Simulation summary

Compound & Symmetry & System & Functional & Remark & Result & experiment \\
\hline
CsSb2Br5Cl2 & Fmm2 & - & r2SCAN+rVV10 & - & net moment 0.00 μB/atom & - \\
YbRhIn5 & P4/mmm & - & r²SCAN & - & phonon-limited resistivity at 300 K along the best direction 11.71 μΩ cm & - \\
PdPt2In2Ga & Cmmm & - & r2SCAN+rVV10 & - & density 11.35 g/cm³; energy above competing phases 115 meV/atom; cohesive energy 4.69 eV/atom; states at Fermi level 0.25 per eV per atom & - \\
Sr3ZnSb2O9 & P-3m1 & - & r²SCAN & - & mean electron mass 0.25 m_e & - \\
δ-aluminium oxide hydroxide & Pmn21 & - & r²SCAN & - & volume 7.1 Å³/atom & volume = 7.05 Å³/atom (diffraction) \\
BaPr2Zn4S8 & P2/m & - & r²SCAN & 4f levels left out & calculated band gap 2.09 eV & - \\
fergusonite lutetium orthoniobate & - & - & r²SCAN & - & static permittivity 20.1 & static permittivity = 17.4 (ceramic, microwave frequency (GHz)) \\
CaZnSi & F-43m & - & r²SCAN & - & energy of formation -0.29 eV/atom & - \\
LiSnSe2 & I41/amd & - & r2SCAN with the coupling to phonons & - & Sommerfeld coefficient γ in r2SCAN 3.46 mJ/(mol K²) & - \\
LiSnP & R-3m & - & r2SCAN, of the electrons alone & - & refractive index 3.248; birefringence 0.512 & - \\
Sr7Tl6I2 & I4/mmm & - & r2SCAN+rVV10 & - & energy of formation -0.78 eV/atom & - \\
barium zinc fluoride (BaZnF4) & Cmc21 & - & r²SCAN & - & net moment 0.00 μB/atom & - \\
Ga2Sb2Te5 & P3m1 & - & HSE06 & - & calculated band gap 0.67 eV & - \\
Ta2B3Se & P-3m1 & - & vdW-DF3-opt2 & - & energy of formation -0.72 eV/atom & - \\
PbTiGeO5 & P1 & - & r²SCAN & - & density 6.61 g/cm³; energy above competing phases 2 meV/atom; cohesive energy 5.48 eV/atom & - \\
Re3Ru & Imm2 & - & PBEsol & - & phonon-limited resistivity at 300 K 14.4 μΩ cm & - \\
Li2Si5O11 & Aem2 & - & r2SCAN+rVV10 & - & energy of formation -2.94 eV/atom & - \\
ZnNi2MnO6 & R3 & - & r2SCAN+U & - & density 5.87 g/cm³; energy above competing phases 65 meV/atom & - \\
RbNaBr2 & Fd-3m & - & r2SCAN+rVV10 & - & lowest optical vibration 39 cm⁻¹; highest vibration at Γ, with the longitudinal shift 178 cm⁻¹; frequency of Na in step with its own copies 132 cm⁻¹ & - \\
AuI2Cl & P41212 & no spin & r2SCAN+rVV10 & - & calculated least direct gap 0.61 eV & - \\
(H3O)UVO6 & P21/c & - & r2SCAN+rVV10 & - & density 4.92 g/cm³; energy above competing phases 12 meV/atom; cohesive energy 5.36 eV/atom & - \\
potassium calcium triiodide (KCaI3) & Cmcm & - & r2SCAN+rVV10 & - & change of the mean refractive index with pressure 33.51 10⁻³ per GPa; largest stress-optic coefficient 9.2 per TPa; largest acousto-optic figure of merit for longitudinal sound 37.39 10⁻¹⁵ s³/kg; largest Brillouin figure n⁷p²/ρv 352 10⁻⁹ m² s/kg & - \\
ThBe2Ge2 & P-3m1 & - & r²SCAN & - & energy of formation -0.29 eV/atom & - \\
SrNb2Se4 & Pmn21 & - & r2SCAN+rVV10 & - & energy of formation -1.35 eV/atom & - \\